{"formula": "Y2AlSi2", "sg": "#71", "case": "+1% biaxial strain in the (001) plane", "measured": "unstrained Y2AlSi2 (Immm): volume = 20.17 Å³/atom (diffraction)", "xc": "GGA-PBEsol", "volume per atom [Å^3/atom]": 20.1}
{"formula": "MgCu2GeTe4", "sg": "#121", "case": "+1.5% biaxial strain in the (001) plane", "xc": "HSE06", "volume per atom [Å^3/atom]": 28.9}
{"formula": "In2SiGeO7", "sg": "#74", "xc": "r²SCAN", "volume per atom [Å^3/atom]": 10.0}
{"formula": "ScTiPt4Al2", "sg": "#123", "xc": "r²SCAN", "volume per atom [Å^3/atom]": 15.6}
{"formula": "In2Ga2S3Se", "sg": "#156", "case": "at 3 GPa", "xc": "optPBE-vdW", "volume per atom [Å^3/atom]": 23.9}
{"formula": "MnAl", "sg": "Pm-3m", "case": "+0.8% biaxial strain in the (110) plane", "xc": "r²SCAN", "volume per atom [Å^3/atom]": 14.2}
{"formula": "ordered GeS0.5Te0.5", "sg": "#8", "case": "+0.5% biaxial strain in the (001) plane", "xc": "WC", "volume per atom [Å^3/atom]": 22.9}
{"formula": "Hf3Ti6CN2", "sg": "#12", "xc": "HSE06", "volume per atom [Å^3/atom]": 15.0}
{"formula": "GdScO2", "sg": "#166", "case": "at 12 GPa", "xc": "r²SCAN", "volume per atom [Å^3/atom]": 15.9}
{"formula": "yavapaiite-type BaGeP2O8", "sg": "#12", "measured": "volume = 12.95 Å³/atom (293 K, diffraction)", "xc": "HSE06", "volume per atom [Å^3/atom]": 13.1}
{"formula": "Ba3La4S9", "sg": "#146", "xc": "r²SCAN", "volume per atom [Å^3/atom]": 32.3}
{"formula": "Si3C", "sg": "#156", "case": "at 12 GPa", "xc": "r²SCAN", "remark": "doubtful: the cell's symmetry or starting geometry may have kept it from a lower structure", "volume per atom [Å^3/atom]": 12.5}